Calculated properties

[hybrid DFT (HSE06)] BaEuIrZn6 [P3m1]: volume = 21.3 Å³ per atom
[DFT-PBEsol] Ag₅Li₃ intermetallic [P4/mmm]: volume = 17.0 Å³ per atom
[DFT-PBEsol] sodium barium cadmium antimonide NaBaCdSb [F4̄3m]: bulk modulus B_0 = 28 GPa
[r2SCAN+rVV10] orthorhombic mercury monoxide, [100] axis strained uniaxially by -0.75%: volume = 16.1 Å³ per atom; vs experimental value: unstrained HgO (Pnma): volume 16.07 Å³/atom (diffraction)
[DFT-PBEsol] Ti₁₀Mn₈FeCu intermetallic [I4/mmm] (remark: without LO-TO splitting): top zone-centre optical mode = 334 cm^-1
[DFT (LDA)] CSi₇ [I4̄2m]: computed band gap = 0.26 eV
[DFT (r2SCAN)] Co2PdSiO4 [Fmm2], -3% biaxial strain in the (001) plane: magnetization M = 0.75 μB/atom
[MS-B86bl] PdAu₄Ag intermetallic [F4̄3m]: mean density of states in a window of roughly ±0.2 eV centred on E_F = 0.325 states/eV per atom
[PET-OMat-S+D3(BJ) (machine-learned potential)] Ga₄AlAsN₆ [R3]: frequency of the lowest Γ-point optical mode (negative values denote imaginary frequencies) = -49.48 cm^-1
[HSEsol] ordered PbZr₀.₅Ti₀.₅O₃ [Fm3̄m]: computed direct gap E_g,dir = 3.474 eV
[vdW-DF2] InGaAl₄Sb₄As₂ [Cm] (remark: doubtful: the gap is so narrow that the bands may be crossed or inverted): computed direct gap E_g,dir = 0.110 eV
[hybrid DFT (HSE06)] rubidium potassium silver antimonide Rb₂KAg₃Sb₂ [R3̄m]: computed band gap = 1.83 eV
[optB88-vdW] Mg₅PdIn₂ intermetallic [I4/mmm] (remark: doubtful): mean density of states in a window of roughly ±0.2 eV centred on E_F = 0.326 states/eV per atom
[DFT-PBEsol] RuPt intermetallic [P4/mmm], shear strain of +2.25% between the [001] and [100] directions: frequency of the lowest Γ-point optical mode (negative values denote imaginary frequencies) = 159.4 cm^-1
[DFT-PBEsol] TiW₃Co₈ intermetallic [P3m1]: magnetization M = 0.04 μB/atom
[DFT-PBEsol] Sr₃V₂O₈ (strontium orthovanadate) [C2], (001) plane strained biaxially by +1.6% (remark: doubtful): CBM effective mass = 2.04 m₀
[HSE06+D3(BJ)] C₁₃H₁₆Ru [P1̄] (remark: doubtful: the cell isn't fully relaxed): computed band gap = 4.31 eV
[DFT (r2SCAN)] VAu₄ intermetallic [C2/m], (001) plane strained biaxially by -0.8%: volume = 16.9 Å³ per atom
[DFT-PBEsol] ordered Mg₀.₅Hg₀.₅Te₀.₁₂₅S₀.₁₂₅Se₀.₇₅ [Cm]: enthalpy of formation = -0.68 eV per atom
[DFT (r2SCAN)] sodium scandium oxide NaScO₂ [R3̄m], keeping the NaYbO₂ lattice: directional harmonic mean hole mass ⟨1/m_h*⟩⁻¹ = 2.288 m₀
[TASK] CdNiO2 [Pmmm], on the lattice of MgNiO2: maximum spin magnetic moment on a single atom = 1.546 Bohr magnetons
[LDA+U+SOC] yttrium scandium zinc nitride YSc₂ZnN [P4/mmm]: mean density of states in a window of roughly ±0.2 eV centred on E_F = 0.875 states/eV per atom
[vdW-DF3-opt1] CdCN₂ (cadmium carbodiimide) [R3̄m]: computed band gap = 2.19 eV
[DFT-PBEsol] EuAu intermetallic [Cmcm], (001) plane strained biaxially by -1.6%: magnetization M = 3.56 μB/atom